Simulation summary

| formula | space group | case | functional | remark | result | measured |
|---|---|---|---|---|---|---|
| NbSnPt2S8 | P2/m | - | revTPSS | doubtful: it includes the strain energy of another functional's geometry | E_form -0.47 eV/atom | - |
| half-Heusler NbIrGe | F-43m | - | DFT (LDA) | - | electron band mass 0.21 m0 | - |
| AlGaS2Te | Cc | - | DFT-PBEsol | - | total-energy difference E − E(ordered Pmm2) 0.198 meV atom⁻¹ | - |
| MnWP2 | P63/mmc | - | DFT-PBEsol | - | E_form -0.58 eV/atom | - |
| C6H8B2Se4 | P-1 | - | r2SCAN+rVV10 | - | electron band mass 2.30 m0 | - |
| VCoGe | Pnma | - | hybrid DFT (HSE06) | doubtful: the average over energy may be far from the value at the Fermi level itself, and can even change the other way | density of states within about 0.4 eV of the Fermi energy 0.312 states/eV per atom | - |
| LuVPO | Pmma | +2% biaxial strain in (100), no Poisson relaxation | HSEsol | - | maximum site-projected spin moment 2.137 μ_B; energy relative to the unstrained structure 11.66 meV atom⁻¹; avg. in-plane stress (+ = tension) 5.312 GPa | - |
| HfZrO4 | I41/a | -1% biaxial strain in the (001) plane | DFT-PBEsol | - | static dielectric constant 43.2 | Hf0.5Zr0.5O2 (ferroelectric orthorhombic, Pca21): static permittivity 40 (film, 10 nm, C-V measurement) |
| Cr4ZrSe8 | P-3m1 | FM | DFT (r2SCAN) | - | density of states within about 0.4 eV of the Fermi energy 0.301 states/eV per atom; spin polarization near EF 55.25 %; maximum site-projected spin moment 2.808 μ_B | - |
| ZrIrAl | P-62m | on the lattice of ZrIrSn | DFT (r2SCAN) | - | mean NN distance 2.753 Å; average of the 4 shortest interatomic distances from the Al site 2.705 Å | - |
| HfTaC2 | R-3m | - | rev-vdW-DF2 | - | density of states within about 0.2 eV of the Fermi energy 0.275 states/eV per atom; mean Fermi velocity ⟨vF⟩ 7.556 10⁵ m/s | - |
| HgAsP | C2 | - | DFT-PBEsol | - | mean atomic volume 21.3 Å3/atom | - |
| AlSe2 | P1 | - | DFT-PBEsol | doubtful: this method may have relaxed the cell to another structure than the given one | mean atomic volume 23.7 Å3/atom | - |
| Ge6Se5Te | C2/m | - | BEEF-vdW | - | E_form -0.19 eV/atom | - |
| Cr2TiW2N5 | P3m1 | P3m1 ordering, 5% unlike pairs | DFT (r2SCAN) | doubtful: it includes the strain energy of another functional's geometry | E_form -0.68 eV/atom | - |
| Sn3PtS8 | P-3m1 | - | rSCAN | - | hole eff. mass (directional harmonic avg.) 2.098 m0 | - |